tungstenite (WS2) [P63/mmc], +3.38% shear, axes [11-20] and [0001] by rev-vdW-DF2 (remark: without LO-TO splitting) -> highest zone-center phonon frequency 433 cm⁻¹ [measured: WS2 (P63/mmc): highest zone-centre phonon = 438 cm⁻¹ (at 300 K, by infrared reflectance, on a pressed pellet)]
orthorhombic GaInPSb [Pmm2], +3% [100] uniaxial strain, lateral dimensions fixed by CHGNet 0.3.0 (machine-learned potential) (remark: doubtful: it relaxed to a cell whose proportions differ from the given one's by over 8%; without LO-TO splitting) -> highest zone-center phonon frequency 230 cm⁻¹
tetragonal FeAgSe2 [I-42d], constrained to the AgFeS2 lattice by HISS (remark: without LO-TO splitting) -> highest zone-center phonon frequency 321 cm⁻¹
tetragonal Nb2S [P4/nmm], +1% strain applied along the [110] axis by GFN1-xTB (tight binding) (remark: doubtful: it relaxed to a cell whose proportions differ from the given one's by over 8%; without LO-TO splitting) -> highest zone-center phonon frequency 244 cm⁻¹
rhombohedral SnPbSc2O6 [R3], (0001) biaxial strain, ε = +2% by DFT-r2SCAN (remark: without LO-TO splitting) -> highest zone-center phonon frequency 639 cm⁻¹
Ga2N [I41/amd] by DFT-HSE06 (remark: without LO-TO splitting) -> highest zone-center phonon frequency 620 cm⁻¹
hexagonal MgSnSe2 [P63mc], +1.6% strain applied along the [1-100] axis by DFT (LDA) (remark: doubtful: the differences between the cells may be largely numerical noise or rounding; without LO-TO splitting) -> highest zone-center phonon frequency 323 cm⁻¹
cubic InAuGe [F-43m] by DFT-PBEsol (remark: without LO-TO splitting) -> highest zone-center phonon frequency 140 cm⁻¹
delafossite CuInO2 [R-3m] by HISS (remark: without LO-TO splitting) -> highest zone-center phonon frequency 705 cm⁻¹ [measured: highest zone-centre phonon = 678 cm⁻¹ (3-layer polytype, powder, Raman)]
rhombohedral Ga3InP3As [R3m], (0001) biaxial strain, ε = -1% by DFT-r2SCAN (remark: without LO-TO splitting) -> highest zone-center phonon frequency 374 cm⁻¹
tetragonal GaHg2AgTe4 [I-42m], (001) biaxial strain, ε = -2.4% by DFT-PBEsol (remark: without LO-TO splitting) -> highest zone-center phonon frequency 196 cm⁻¹
BaY2O4 [Fd-3m] by DFT-PBEsol (remark: without LO-TO splitting) -> highest zone-center phonon frequency 556 cm⁻¹
rhombohedral SrB2SiO6 [R-3], constrained to the CaB2SiO6 lattice by DFT-HSE06 (remark: without LO-TO splitting) -> highest zone-center phonon frequency 1344 cm⁻¹
orthorhombic Co2TaTiSi2 [Amm2], (010) biaxial strain, ε = -3.6% by DFT-r2SCAN (remark: without LO-TO splitting) -> highest zone-center phonon frequency 437 cm⁻¹
monoclinic Au3ScY2O6 [C2/m] by DFT-PBEsol (remark: without LO-TO splitting) -> highest zone-center phonon frequency 661 cm⁻¹
orthorhombic GaIrRuCa2Si [Pmm2], +2.25% shear, axes [010] and [100] by DFT-PBEsol (remark: without LO-TO splitting) -> highest zone-center phonon frequency 363 cm⁻¹
LaAg2Al2 [I4/mmm], +3% uniaxial strain along [110], other dimensions held by DFT-PBEsol (remark: without LO-TO splitting) -> highest zone-center phonon frequency 328 cm⁻¹
monoclinic SiO2 [C2], (010) biaxial strain, ε = -0.8% by DFT-PBEsol (remark: without LO-TO splitting) -> highest zone-center phonon frequency 1194 cm⁻¹ [measured: unstrained SiO2 (rutile (stishovite), P42/mnm): highest zone-centre phonon = 967 cm⁻¹ (Raman scattering)]
tetragonal ZnNaAsO4 [I-4] by SevenNet-0 (machine-learned potential) (remark: without LO-TO splitting) -> highest zone-center phonon frequency 783 cm⁻¹
hexagonal AlB2 [P6/mmm], +1% strain applied along the [0001] axis by DFT-r2SCAN (remark: without LO-TO splitting) -> highest zone-center phonon frequency 1003 cm⁻¹ [measured: unstrained AlB2 (hexagonal AlB2-type, P6/mmm): highest zone-centre phonon = 980 cm⁻¹ (Raman scattering)]
orthorhombic Ga3AlPd4Y2 [Amm2] by MACE-MPA-0 (machine-learned potential) (remark: without LO-TO splitting) -> highest zone-center phonon frequency 291 cm⁻¹
zinc-blende ZnO, -2.4% strain applied along the [001] axis by PET-OMAD-S (machine-learned potential) (remark: without LO-TO splitting) -> highest zone-center phonon frequency 388 cm⁻¹ [measured: unstrained ZnO (P63mc): highest zone-centre phonon = 551.7 cm⁻¹ (single crystal, 10 K, inelastic neutron scattering)]
Cs2PbF2Cl2 [I4/mmm] by DFT-r2SCAN (remark: without LO-TO splitting) -> highest zone-center phonon frequency 186 cm⁻¹
monoclinic ordered Ga0.25Al0.75Sb [Pm] by DFT-PBEsol (remark: without LO-TO splitting) -> highest zone-center phonon frequency 317 cm⁻¹